First-principles data

Nb<sub>4</sub>CoP (P4/mcc), neutral vacant Nb site, 24-atom cell, from the pure elements / PBE / defect formation energy: 3.0 eV
MgZn2SeTe2 (Imm2), (100) surface, 4.3 Å film / PBEsol / surface energy: 0.3 J/m2
chromium tetraboride (CrB<sub>4</sub>) (Immm) / PBEsol / lattice constant a: 2.829 Å / lattice constant b: 4.710 Å / lattice constant c: 5.464 Å / density: 4.344 g/cm³ / mean distance to the nearest neighbour: 1.795 Å / shortest distance between two atoms: 1.723 Å; vs observed: a = 2.872, b = 4.748, c = 5.486 Å (293 K, diffraction, on the paper's own axes); CrB4 (orthorhombic, Pnnm): density 4.25 g/cm³
(110) LiPd<sub>2</sub>Sn surface (Fm-3m), 6.6 Å film / LDA / work function: 4.4 eV